{"compound": "Al₂AgAu₂Sr", "space_group": "C2/m", "method": "r²SCAN", "atomic volume [Å³ per atom]": 21.2}
{"compound": "TaHfSeTe₃", "space_group": "P1", "method": "optB88-vdW", "DOS near E_F (about ±0.4 eV) [states/eV per atom]": 0.516}
{"compound": "CuSiAsTe", "space_group": "R3m", "method": "LDA", "wavenumber of the lowest-lying optical phonon at the Brillouin zone centre (negative if imaginary) [cm⁻¹]": 52.09}
{"compound": "PbSrF₄", "space_group": "R3̄m", "method": "HSE", "calculated energy band gap [eV]": 5.92}
{"compound": "YCuSSe", "space_group": "P3m1", "method": "LDA", "remark": "doubtful: it includes the strain energy of another functional's geometry", "formation energy [eV atom⁻¹]": -1.38}
{"compound": "Al₃VMn₂", "space_group": "P4/mmm", "method": "PBEsol+DMFT", "maximum long-time d-shell magnetic moment in the paramagnetic phase [μB]": 2.352, "largest instantaneous d-shell moment m_inst [μB]": 2.819}
{"compound": "ThCaF₆", "space_group": "Fm3̄m", "method": "PET-MAD-S 1.6 (machine-learned potential)", "Voigt–Reuss–Hill shear modulus [GPa]": 21.43, "VRH-averaged elastic modulus E [GPa]": 57.39, "C11 [GPa]": 155.2, "C12 [GPa]": 11.44, "C44 [GPa]": 6.49, "VRH Poisson's ratio": 0.339}
{"compound": "Zn2SiO4", "space_group": "I-42m", "system": "+0.5% uniaxial strain along [001]", "method": "LDA+U", "atomic volume [Å³ per atom]": 11.1, "measured": "unstrained Zn2SiO4 (R-3): volume 12.42 Å³/atom (diffraction)"}
{"compound": "Cu2HgSiSeS2Te", "space_group": "Cm", "system": "-1% uniaxial strain along [100]", "method": "TPSSh", "calculated energy band gap [eV]": 1.00}
{"compound": "wolframite-type scandium tantalate", "system": "-3% uniaxial strain along [010], other dimensions held", "method": "GW (G0W0@HSE06)", "calculated minimum direct band gap [eV]": 6.554}
{"compound": "ZnCdMg₂O₄", "space_group": "R3m", "method": "DD-r²SCANH", "calculated energy band gap [eV]": 3.94}
{"compound": "CaCu₂SiSe₄", "space_group": "I4̄2m", "method": "PBEsol+U+SOC", "conduction-band effective mass [mₑ]": 0.17}
{"compound": "Tl2ZrF6", "space_group": "P-3m1", "method": "GGA-PBEsol", "remark": "without LO-TO splitting", "top zone-centre optical mode [cm⁻¹]": 564}
{"compound": "Bi₂OS₂", "space_group": "P4/nmm", "system": "-3% biaxial strain in the (110) plane", "method": "HSE06+D3", "strain along the (110) plane normal [%]": 1.080}
{"compound": "Al₃GaInP₅", "space_group": "Imm2", "method": "HISS", "calculated minimum direct band gap [eV]": 2.618}
{"compound": "AuPd₃", "space_group": "R3̄m", "method": "r²SCAN+SOC", "DOS near E_F (about ±0.4 eV) [states/eV per atom]": 1.292}